Simulation summary

Calculations on ZnSiN2 [R3m] with PET-MAD-S 1.6+D3(BJ) (machine-learned potential) yield an atomic volume of 10 Å3/atom.

With GGA-PBE, we obtain for Na2CuNbO4 [P-6m2] (at 1.5 GPa) a (V − V0)/V0 of -2.754 %.

With DFT-LDA, we obtain for AgAlO2 [R3m, no. 160] (at 1.5 GPa) a directional harmonic mean hole mass ⟨1/mh*⟩⁻¹ of 1.136 mₑ.

With GGA-PBE, we obtain for LaPO4 [Cmcm] an E_f of -2.7 eV per atom. When LaPO4 (P21/c) is measured, the formation enthalpy is -1994 kJ/mol (powder, 298 K, oxide melt solution calorimetry).

With DFT-LDA, we obtain for PtS5SeSn2 [P3m1, no. 156] (+1% uniaxial strain along [0001], other dimensions held) (remark: doubtful: it includes the strain energy of another functional's geometry) an E_strained − E_unstrained of 1.602 meV per atom.

Calculations on Fe2Pt2PdNi3 [Pmm2] (-1.5% uniaxial strain along [001]) with vdW-DF-cx yield a calculated E_gap of 0.0 eV.

Calculations on AuPdSi2 [Cmcm, no. 63] with r²SCAN yield a calculated E_gap of 0.0 eV.

Calculations on Ga2PSb [P-4m2, no. 115] with DFT-LDA (remark: without LO-TO splitting) yield a highest phonon wavenumber at q = 0 (without LO–TO splitting) of 338 cm-1.

With SCAN, we obtain for a freestanding sheet of Br4ClGe4N a calculated minimum vertical band gap of 2.589 eV.

With PET-OMAD-S (machine-learned potential), we obtain for NaPSn [P63mc, no. 186] (+3% biaxial strain in the (10-10) plane, other dimensions held) an E_strained − E_unstrained of 9.519 meV per atom and an avg. in-plane stress (+ = tension) of 1.893 GPa.

With GGA-PBEsol, we obtain for AuAl [P4/mmm] (on the lattice of AuIn) an electronic density of states near the Fermi level (within about 0.2 eV) of 0.309 states/eV per atom and a ⟨vF⟩ of 11.61 10⁵ m/s.

With vdW-DF-C09, we obtain for AgIO4 [I-42m, no. 121] a bulk modulus K of 49 GPa.

Calculations on Mg2Zn2S3Se [Amm2] (+2% biaxial strain in the (100) plane) with PET-OMat-S+D3(BJ) (machine-learned potential) yield an atomic volume of 22 Å3/atom.

With rVV10, we obtain for MoReTe4 [P-6m2] (at 0.5 GPa) a unit-cell parameter a of 3.650 Å, a c lattice constant of 13.77 Å, a volumetric mass density of 8.287 g/cm^3, a mean NN distance of 2.750 Å, a d_min(Mo–first shell) of 2.773 Å and a longest Mo bond length in the first coordination shell of 2.773 Å.

Calculations on CoSiW [P3112, no. 151] with MACE-MPA-0 (machine-learned potential) yield an E_f of -0.1 eV per atom.

With r²SCAN, we obtain for BaO6SrTi2 [Pmm2, no. 25] (+1.6% uniaxial strain along [001]) a unit-cell parameter a of 3.923 Å, a cell length b of 5.621 Å, a c lattice constant of 5.716 Å, a volumetric mass density of 5.489 g/cm^3, a mean NN distance of 2.068 Å and a d_min(O–first shell) of 1.873 Å.

With rev-vdW-DF2, we obtain for GeSi7 [P3m1, no. 156] (remark: doubtful: it includes the strain energy of another functional's geometry) an E_f of 0.0 eV per atom.

With GGA-PBE, we obtain for CSiSnTa [Pmm2, no. 25] (at 10 GPa) a calculated E_gap of 0.0 eV.

With GGA-PBE, we obtain for TaNbO5 [Pm] an atomic volume of 14 Å3/atom.

With WC, we obtain for InS [C2/m, no. 12] a calculated minimum vertical band gap of 1.351 eV. In experiments on InS (β, orthorhombic), the smallest direct gap is 2.58 eV.

With GGA-PBE, we obtain for N2OTiZr [Cc, no. 9] (-2% biaxial strain in the (001) plane) a unit-cell parameter a of 8.907 Å, a cell length b of 5.307 Å, a c lattice constant of 5.801 Å, a volumetric mass density of 5.262 g/cm^3, a mean NN distance of 1.945 Å and a d_min(O–first shell) of 1.975 Å.

With rev-vdW-DF2, we obtain for CdS2Sn [P4mm, no. 99] an atomic volume of 24 Å3/atom.

With GGA-PBEsol, we obtain for Cr3SnO8 [C2/m] (at 3 GPa) a unit-cell parameter a of 8.842 Å, a cell length b of 5.960 Å, a c lattice constant of 4.502 Å, a volumetric mass density of 5.637 g/cm^3, a mean NN distance of 1.893 Å and a d_min(Sn–first shell) of 2.021 Å.

Calculations on Mg2Zn2S3Te [P3m1] with PET-OMat-S (machine-learned potential) yield a bulk modulus K of 51 GPa.